Computed values

## La1 N5 Y4 (R$\bar{3}$m)
DFT-HSE06 results
computed band gap E$_g$: 0.97 eV

## WMoSe4 (P-3m1)
HSE06@PBE results
computed band gap E$_g$: 1.31 eV
lab value: Mo0.5W0.5Se2 (monolayer, P63/mmc): optical gap 1.63 eV (monolayer, 12 K, photoluminescence)

## Al2 Mg3 N4 (C2/c), biaxially strained by -2.25% in the (010) plane, cell otherwise fixed
PBE+D3(BJ) results
computed band gap E$_g$: 3.13 eV

## cubic strontium titanium oxide (Pm$\bar{3}$m), +1.5% biaxial strain parallel to (001)
GW (G0W0 from LDA) results
computed band gap E$_g$: 3.26 eV
lab value: unstrained SrTiO3 (cubic perovskite, Pm-3m): band gap 3.2 eV

## Ca1 Cu3 Zn2 (Cmmm), +3% [100] uniaxial strain
SCAN results
computed band gap E$_g$: 0.00 eV

## ordered Mg$_{0.5}$Zn$_{0.5}$O (P3m1)
WC results
computed band gap E$_g$: 1.80 eV
lab value: Mg0.5Zn0.5O (alloy): band gap 4.5 eV (film)

## B1 sodium bromide
LDA (VWN) results
computed band gap E$_g$: 3.70 eV
lab value: band gap 7.5 eV (rock-salt, approximate)

## ordered Si$_{0.5}$Ge$_{0.5}$ (P3m1), -1% [1$\bar{1}$00] uniaxial strain
DFT-PBE results
computed band gap E$_g$: 0.20 eV
lab value: Si0.5Ge0.5 (alloy, amorphous): optical gap 1.43 eV (film, hydrogenated a-Si,Ge:H, about 50 at.% Ge, magnetron sputtered, Tauc plot)